BaCaZnS3 (space group Pnma) | HSE06 | cell volume per atom: 25 Å3/atom
Sr3SiO5 (strontium oxyorthosilicate) (space group I4/mcm) | r2SCAN | cell volume per atom: 14 Å3/atom [measured: Sr3SiO5 (P4/ncc): volume 14.32 Å³/atom (diffraction)]
Cu16HgCd7Si8S32 (space group Cm), (110) surface | r2SCAN | E_surf: 0.3 J/m2
chalcopyrite MgSnAs2 | a search for surface states (r²SCAN) (remark: may differ on a face or cut of like energy) | calculated surface Eg with a semi-local functional: 0.99 eV
LaPt5Ge2(001) (space group I4/mmm) | r2SCAN | WF: 5.0 eV
Y4HfN5(130) (space group I4) | RPBE | RPBE molecular adsorption energy of N2: -0.25 eV
RaSiO3 (space group P2_12_12_1) | r2SCAN | formation energy from the elements: -3.2 eV atom⁻¹
Ca2Pd3Ge (space group R-3m), neutral Pd vacancy (V(Pd)) | r2SCAN | change in total supercell magnetisation on introducing a vacancy: 0.00 Bohr magnetons